DFT results

## Bi<sub>2</sub>O<sub>2</sub>S in Pnnm, orthorhombic
PET-OMAD-S (machine-learned potential) results
atomic volume: 17.4 Å3/atom

## InB<sub>4</sub>P<sub>5</sub> in R3m, rhombohedral
rev-vdW-DF2 results
atomic volume: 14.4 Å3/atom

## NaLi<sub>2</sub>TaO<sub>4</sub> in C2/m, monoclinic
BLYP results
atomic volume: 11.9 Å3/atom

## CaPtN in P4<sub>2</sub>/mmc, tetragonal
HSE06 results
atomic volume: 16.9 Å3/atom

## YRhC<sub>2</sub> in Amm2, orthorhombic
r2SCAN results
atomic volume: 13.3 Å3/atom

## FeSi-type RuSi in P213, +0.5% uniaxial strain along [110]
r2SCAN results
atomic volume: 13.0 Å3/atom

## SnSi<sub>3</sub> in P-4m2, tetragonal, at 1 gigapascals
HSE06 results
atomic volume: 23.0 Å3/atom

## ScClBr<sub>2</sub> in C2/m, monoclinic
HSE06+D3 results
atomic volume: 30.7 Å3/atom

## HfSe<sub>3</sub> in P2<sub>1</sub>/m, monoclinic
optB88-vdW results
atomic volume: 24.4 Å3/atom

## Y<sub>3</sub>CoNi<sub>2</sub> in P4/mmm, tetragonal
BEEF-vdW results
atomic volume: 19.4 Å3/atom

## B2AsN in P-4m2
HISS results
atomic volume: 9.3 Å3/atom

## RhIr<sub>2</sub>Al<sub>3</sub> in P4/mmm, tetragonal
r2SCAN-L results
atomic volume: 13.5 Å3/atom

## SrCu<sub>2</sub>O<sub>2</sub> in I4<sub>1</sub>/amd, tetragonal
rigid-ion Morse (force field) results
remark: doubtful: it relaxed to a cell whose proportions differ from the given one's by over 8%
atomic volume: 13.7 Å3/atom

## CaIrGa<sub>3</sub> in I4mm, tetragonal
SG4 results
atomic volume: 19.0 Å3/atom

## HfAuAl in Amm2, orthorhombic
r2SCAN+D3(BJ) results
atomic volume: 17.7 Å3/atom

## NbCoRuSi<sub>2</sub> in I-4m2, tetragonal
TM results
atomic volume: 13.7 Å3/atom

## CaO<sub>3</sub> in Aea2, orthorhombic
MACE-MPA-0 (machine-learned potential) results
atomic volume: 12.5 Å3/atom

## BiInSb<sub>2</sub>S<sub>6</sub> in Cm, monoclinic, at 8 gigapascals
HSE06+D3(BJ) results
atomic volume: 20.5 Å3/atom

## W<sub>4</sub>CuAl<sub>3</sub> in P3m1, trigonal
r2SCAN+SOC results
atomic volume: 15.2 Å3/atom

## cubic perovskite CsYbCl<sub>3</sub> in Pm-3m, cubic
SevenNet-0 (machine-learned potential) results
atomic volume: 32.0 Å3/atom

## Ni<sub>2</sub>B in I4/mcm, tetragonal, -1% (001) biaxial strain
HSE06 results
atomic volume: 8.4 Å3/atom
experiment: unstrained Ni2B (I4/mcm): volume = 8.82 Å³/atom (diffraction)

## SrAuH3 in R3m
SG4 results
atomic volume: 13.5 Å3/atom

## SbTeI in P3m1, trigonal
rVV10 results
atomic volume: 37.2 Å3/atom
experiment: SbTeI (C2/m): volume = 34.63 Å³/atom (diffraction)

## Pd<sub>9</sub>AlIn<sub>2</sub> in Immm, orthorhombic
r2SCAN+rVV10 results
atomic volume: 15.3 Å3/atom

## Y2CuGe in Amm2
HSE06 results
atomic volume: 22.8 Å3/atom

## SrPtWO<sub>6</sub> in P312, trigonal
vdW-DF-C09 results
atomic volume: 14.0 Å3/atom

## NaYRuH<sub>6</sub> in F-43m, cubic, -2.4% (111) biaxial strain
PET-OMAD-S (machine-learned potential) results
atomic volume: 9.0 Å3/atom

## Sc<sub>2</sub>Ti<sub>2</sub>O<sub>7</sub> in C2/m, monoclinic
PBEsol results
atomic volume: 12.9 Å3/atom

## SnSe in Fmm2, orthorhombic, at 2 gigapascals
rev-vdW-DF2 results
atomic volume: 27.2 Å3/atom
experiment: SnSe (Fm-3m) at ambient pressure: volume = 27.27 Å³/atom (diffraction)

## In<sub>4</sub>GaP<sub>3</sub>As<sub>2</sub> in R3m, rhombohedral, uniaxial strain ∥ [11-20]: +3%
N12 results
atomic volume: 25.4 Å3/atom

## Pb<sub>3</sub>Sn<sub>2</sub>Se<sub>5</sub> in Immm, orthorhombic
PBEsol results
atomic volume: 27.6 Å3/atom

## B<sub>2</sub>PAs in Pmc2<sub>1</sub>, orthorhombic, -1.2% (001) biaxial strain
r2SCAN results
atomic volume: 12.3 Å3/atom